Calculated properties

Formula; Space group; Case; Functional; Remark; Highest phonon wavenumber at q = 0 (without LO–TO splitting) [1/cm]; measured
PbIn4P4Se; R3m, rhombohedral; -; DFT-HSE06; without LO-TO splitting; 316; -
ScFeO3; Amm2, orthorhombic; fixed TiFeO3 cell; DFT-HSE06; without LO-TO splitting; 731; -
NaBaAs; P63/mmc; -; PET-OMat-S (machine-learned potential); without LO-TO splitting; 168; -
Al2BAs2Sb; Imm2, orthorhombic; -; DFT-PBEsol; without LO-TO splitting; 586; -
Li3Cl2At; Imm2; -; PET-MAD-S 1.6 (machine-learned potential); without LO-TO splitting; 379; -
YGaGe2; P4/mmm, tetragonal; -; MACE-MPA-0 (machine-learned potential); without LO-TO splitting; 188; -
Al3BN3Sb; P3m1, trigonal; -; DFT-r2SCAN; without LO-TO splitting; 881; -
LaNiAl3; I-4m2, tetragonal; -; SevenNet-l3i5 (machine-learned potential); without LO-TO splitting; 382; -
In4GaAlAs6; P3m1, trigonal; -; DFT-PBEsol; without LO-TO splitting; 349; -
chalcopyrite CdSnAs2; -; -; PET-OMAD-S+D3(BJ) (machine-learned potential); without LO-TO splitting; 234; -
MgBi4O8; P-1, triclinic; (001)-plane biaxial strain: -2%; PET-OMAD-S+D3(BJ) (machine-learned potential); without LO-TO splitting; 570; -
Mo2Si3C5; R3m; -0.5% uniaxial strain along [0001]; SevenNet-l3i5 (machine-learned potential); without LO-TO splitting; 910; -
delta′-NbN; -; (11-20)-plane biaxial strain: -0.5%; DFT-r2SCAN; without LO-TO splitting; 673; -
chalcopyrite AgInTe2; -; uniaxially strained by +1.5% along [110]; DFT-HSE06; without LO-TO splitting; 165; unstrained AgInTe2 (I-42d): highest zone-centre phonon = 168 cm⁻¹ (far-infrared reflectivity)
Pt5Pb; Cmmm, orthorhombic; -; DFT-HSE06; without LO-TO splitting; 171; -
alpha-ZnP2; P43212; -2.25% uniaxial strain along [001], other dimensions held; DFT-PBEsol; without LO-TO splitting; 485; -